Computed values

crystal; symmetry; system; functional; remark; heat of formation [eV/atom]; experimental value
Ti2C; R-3m; -; MACE-MPA-0 (machine-learned potential); -; -0.69; -
tetragonal CsScBrCl₂; P4/mmm; -; DFT-PBE; -; -1.87; -
orthorhombic Sb₂Se₃ (antimony selenide); Pnma; -; PET-OMAD-S+D3(BJ) (machine-learned potential); -; -0.25; formation enthalpy = -127 kJ/mol (orthorhombic)
Sc2AlInO6; R3; -; DFT-PBEsol; -; -2.97; -
Y3SbAs2; Immm; -; DFT-PBE; -; -1.41; -
monoclinic TiVSi₄; P2/c; -; r²SCAN+rVV10; doubtful: it includes the strain energy of another functional's geometry; -0.50; -
trigonal Mg₂CdZn₃O₆; P31m; -; DFT-PBEsol; -; -1.78; -
hexagonal MoN (molybdenum mononitride); P6₃/mmc; -; BLYP; doubtful: it includes the strain energy of another functional's geometry; -0.46; MoN (phase not stated): formation enthalpy = -70 kJ/mol
trigonal In₃P₂As; P3̄m1; -; DFT (r2SCAN); -; -0.11; -
InAl4Sb5; Imm2; -; DFT-PBE; -; -0.15; -
rhombohedral Sr₆MgCdIr₂O₁₂; R32; -; DFT (r2SCAN); doubtful: it includes the strain energy of another functional's geometry; -2.34; -
orthorhombic In₂Te₅ (diindium pentatelluride); Cmc2₁; atomically thin sheet, 1 monolayer; PBEsol+D3; doubtful: it includes the strain energy of another functional's geometry; -0.06; -
monoclinic MgCdCl₄; C2/m; -; SevenNet-l3i5+D3(BJ) (machine-learned potential); -; -1.59; -
monoclinic Ni₄Si₃Ge; Pm; -; MACE-MPA-0 (machine-learned potential); -; -0.46; -
monoclinic In₂Ga₃AlSbAs₅; Cm; -; r²SCAN+D4; doubtful: it includes the strain energy of another functional's geometry; -0.35; -
trigonal SrMg₂N₂; P3̄m1; -; WC; doubtful: it includes the strain energy of another functional's geometry; -0.82; -
monoclinic SnSi₂Ge₃N₈; Pm; -; PET-OMAD-S (machine-learned potential); -; -0.40; -
monoclinic MoCrSi₂; P2₁; -; DFT-PBEsol; -; -0.36; -
cubic MoCo₃; Pm3̄m; -; DFT-PBE; doubtful: it includes the strain energy of another functional's geometry; 0.00; MoCo3 (P63/mmc): formation enthalpy = -21.2 kJ/mol (298 K, solid-electrolyte emf data)
monoclinic Cd₂Hg₂SSe₃; Pm; -; MACE-MPA-0 (machine-learned potential); -; -0.42; -
In5AlGa2P3Sb5; Pm; -; WC; doubtful: it includes the strain energy of another functional's geometry; -0.11; -
tetragonal MnFeAl₂Sn₂; P4̄m2; -; PET-OMat-S (machine-learned potential); -; -0.08; -
AlGa3Te4; -; sheet; DFT-PBEsol; -; -0.24; -
MnP-type palladium monogermanide; -; -; SevenNet-0 (machine-learned potential); -; -0.46; -
orthorhombic Mo₂GeSi₃; Amm2; -; PET-OMAD-S (machine-learned potential); -; -0.49; -
hexagonal In₂SbI; P6₃mc; -; SevenNet-0 (machine-learned potential); doubtful: it includes the strain energy of another functional's geometry; -0.20; -
monoclinic AlNbTe₄; P2/m; -; DFT (LDA); doubtful: it includes the strain energy of another functional's geometry; -0.30; -
SnPtS4; P2/m; sheet, 1 layer; PET-MAD-S 1.6+D3(BJ) (machine-learned potential); -; -0.48; -
orthorhombic HfTa₂Nb₂C₅; Imm2; -; DFT (r2SCAN); -; -0.82; -
tetragonal LaGeSi; I4̄m2; -; SevenNet-l3i5 (machine-learned potential); -; -0.68; -
ScAlN2; C2/m; -; DFT-PBE; -; -1.45; -
monoclinic Hf₂N₂O; C2/c; -; SevenNet-l3i5 (machine-learned potential); -; -2.22; -